cubic Ga4 Mn1 (Im-3m), +2% equibiaxial strain in (110), other strain components zero | HSE06 (remark: not the ground state) | average DOS within approximately ±0.2 eV of the Fermi level 0.294 states/eV per atom | spin polarization near E$_{F}$ 39.80 % | largest single-site spin moment (m$_{max}$) 1.828 Bohr magnetons; vs expt.: unstrained Ga4 Mn1 (cubic PtHg4 type, Im-3m): ordered moment = 0.8 μB (for Mn, 1.5 K, neutron powder diffraction)
rhombohedral Ag2 Co2 Cu3 (R3m), under 9 GPa | r2SCAN | average DOS within approximately ±0.2 eV of the Fermi level 0.443 states/eV per atom | spin polarization near E$_{F}$ -39.84 % | largest single-site spin moment (m$_{max}$) 1.944 Bohr magnetons
orthorhombic Pb3 Si2 Sn5 (Imm2), -4.5% equibiaxial strain in (010), other strain components zero | MVS | average DOS within approximately ±0.2 eV of the Fermi level 0.069 states/eV per atom
Rh4PdSi2 (R-3m) | PBEsol | average DOS within approximately ±0.2 eV of the Fermi level 0.619 states/eV per atom | G$_{VRH}$ 46.53 GPa | E$_{VRH}$ 130.5 GPa | C$_{11}$ 301.6 GPa | C$_{12}$ 254.7 GPa | C$_{13}$ 183.5 GPa